ordered CdSiP1.5Sb0.5 (C2) by HSE06 → calculated band gap Eg 1.5 eV
HfSn3SSe7 (P3m1), -1.2% biaxial strain in the (0001) plane by B3LYP → calculated band gap Eg 1.4 eV
CsIrSe2 (P63/mmc), on the lattice of CsIrS2 by HSE06 → calculated band gap Eg 2.0 eV
AgLi4NBr2 (R-3m) by PBE0-1/3 → calculated band gap Eg 2.9 eV
Zr6Si2Al (P-62m) by HSE06 → calculated band gap Eg 0.0 eV
Ga4AsP2Sb (I-4) by SCAN → calculated band gap Eg 1.0 eV
Ag2CuPS4 (I-4) by PBEsol → calculated band gap Eg 1.1 eV
zinc lead fluoride (ZnPbF6) (R-3), ε_[1-100] = +2%, uniaxial by HSE06 → calculated band gap Eg 4.1 eV
PbZrO3 (Ima2) by r²SCAN → calculated band gap Eg 2.3 eV
Zr3S2Se4 (P3m1) by HSE06+D3(BJ) → calculated band gap Eg 1.0 eV
Ga2AlAsSb2 (I-4m2), ε = -3% along [110], all other strain components zero by HSE06 → calculated band gap Eg 0.0 eV
HgSbO2F (P2_1/m), at the lattice parameters of CdSbO2F by DD-r2SCANH+SOC → calculated band gap Eg 2.5 eV
γ-InSe, ε_[11-20] = -2.4%, uniaxial by LDA → calculated band gap Eg 0.3 eV [expt.: unstrained InSe (layered bulk crystal, polytype not specified, R3m): band gap 1.35 eV (optical transmission)]
intermetallic TaMoW3 (I4mm) by LDA → calculated band gap Eg 0.0 eV
AgH4MoNS4 (I-4) by B1WC → calculated band gap Eg 2.3 eV
Ag2GaBO4 (I-4), (001) in-plane biaxial strain of +0.75% by N12-SX → calculated band gap Eg 2.0 eV
magnesium telluride (MgTe) (R-3m), ε_[11-20] = -2%, uniaxial by HSE06+D3(BJ) → calculated band gap Eg 2.8 eV [expt.: unstrained MgTe (phase not stated): band gap 3.49 eV]
Cu2GeS2Te (Imm2), ε_[010] = +2%, uniaxial by HSE06 → calculated band gap Eg 1.1 eV
Zr4CN2 (I-4m2) by HSEsol → calculated band gap Eg 0.0 eV
WPd3 (I4/mmm), -1% uniaxial strain along [110] by HISS → calculated band gap Eg 0.0 eV
SiO2 (C222_1), +1.2% shear deformation between [100] and [010] by DD-r2SCANH → calculated band gap Eg 10.6 eV [expt.: unstrained SiO2 (quartz, P3121): band gap 9.0 eV (approximate)]
ZrPbTe (P4/nmm), on the lattice of ZrGeTe by HSE06 → calculated band gap Eg 0.0 eV
1T-NbSe2, +3.6% shear deformation between [11-20] and [0001] by HSE06+D3(BJ) → calculated band gap Eg 0.0 eV [expt.: unstrained NbSe2 (2H, P63/mmc): band gap 0 eV (a metal, no gap)]
ordered Cs0.5K0.5AgTe (P-3m1) by revPBE0+SOC → calculated band gap Eg 2.1 eV